Computed values

## CdGe2O5 [P-1]
HSE results
calculated minimum direct band gap: 3.86 eV
calculated fundamental gap including spin–orbit effects: 3.69 eV

## olivine Fe₂SiSe₄
HSE results
calculated minimum direct band gap: 1.84 eV
calculated fundamental gap including spin–orbit effects: 1.84 eV
experimental value: band gap 0.66 eV (olivine-type orthorhombic, diffuse reflectance spectroscopy)

## Ca₅Te₄Se [I4̄m2]
HSEsol results
calculated minimum direct band gap: 3.15 eV
calculated fundamental gap including spin–orbit effects: 2.93 eV
D_calc: 3.60 g/cc
signed distance to the hull of all other phases (positive above): 288 meV/atom

## Mg2NF [I41/amd]
HSE results
calculated minimum direct band gap: 3.70 eV

## InCdPS [R3m]
HSE06+D3 results
calculated minimum direct band gap: 1.68 eV
D_calc: 4.89 g/cc
signed distance to the hull of all other phases (positive above): 14 meV/atom

## AlSiCN [Pmn2₁]
r²SCAN results
calculated minimum direct band gap: 4.22 eV

## Cu2CdSiTe2S2 [Fmm2]
HSE results
calculated minimum direct band gap: 1.30 eV
calculated fundamental gap including spin–orbit effects: 1.15 eV
D_calc: 5.15 g/cc
signed distance to the hull of all other phases (positive above): 73 meV/atom

## Sr₄PtO₆ (strontium platinum oxide) [R3̄c]
HSE results
calculated minimum direct band gap: 3.96 eV

## GaSiO3 [I41/a]
HSE results
calculated minimum direct band gap: 4.44 eV

## PbHg2O4 [Pbam]
HSE results
calculated minimum direct band gap: 0.31 eV
calculated fundamental gap including spin–orbit effects: 0.34 eV

## MgCd₂O₃ (magnesium cadmium oxide) [Cmcm]
HSE results
calculated minimum direct band gap: 2.54 eV

## In2W3O12 [Pbcn]
HSE results
calculated minimum direct band gap: 6.18 eV
calculated fundamental gap including spin–orbit effects: 6.12 eV

## Zn₂Ge₂As₃P [C2]
HSE results
calculated minimum direct band gap: 1.43 eV

## defect chalcopyrite Ga₂CoS₄
HSE results
calculated minimum direct band gap: 3.25 eV

## Zn4SeS3 [R3m]
HSE results
calculated minimum direct band gap: 2.64 eV
calculated fundamental gap including spin–orbit effects: 2.51 eV
D_calc: 4.37 g/cc
signed distance to the hull of all other phases (positive above): 10 meV/atom

## YBiO₃ (yttrium bismuth oxide) [R3c]
HSE results
calculated minimum direct band gap: 4.33 eV
experimental value: YBiO3 (defective fluorite-type cubic, Fm-3m): smallest direct gap 3.6 eV (film, spectroscopic ellipsometry and optical transmission)